UPSe (P4/nmm) / r2SCAN / volume 21.8 Å³ per atom [experiment: volume = 21.30 Å³/atom (diffraction)]
manganese vanadium oxide (MnV2O5) (Cc, No. 9) / r²SCAN+U / formation energy -2.36 eV per atom
titanium vanadium oxide (TiVO3) (R3c, No. 161) / r²SCAN+U+rVV10 / volume 10.3 Å³ per atom
TlGaO2 (P41212) / HSE06 / theoretical least direct gap 3.66 eV